Simulation summary

Crystal; Space group; Case; Method; Remark; Result; experimental value
Na2LaYS4; #10; -; r2SCAN; -; volume 24.0 Å^3/atom; -
YbIn2O4; #12; shear strain of +3% between the [0001] and [1-100] directions; HSE06; 4f levels left out; computed direct gap E_g,dir 1.935 eV; -
Ca3SiO; Pnma; -1.5% uniaxial strain along [100]; HSE06; -; "lattice parameter a 6.555 Å; lattice parameter b 9.440 Å; c lattice constant 6.694 Å; mass density 2.635 g/cm³; average distance from each atom to its closest neighbor 2.504 Å; shortest Si nearest-neighbour distance 3.098 Å"; Ca3SiO (Pnma): a = 6.666, b = 9.426, c = 6.676 Å (diffraction, on the paper's own axes)
Ag2CdGeS3Se; #8; -; HISS; -; computed direct gap E_g,dir 1.960 eV; -
CTe2; #205; -; HSE06; -; computed direct gap E_g,dir 1.905 eV; -
Cs4Ag2PAs; Amm2; -; HSE06; -; computed VBM–CBM gap 1.65 eV; -
ordered Cd0.4Hg0.6Te; #119; -; PBEsol; -; volume 34.5 Å^3/atom; -
Li2AgF3; #164; under 3 GPa pressure; PBEsol; doubtful: two programs disagree under PBEsol; reciprocal of the direction-averaged inverse hole effective mass 2.562 mₑ; -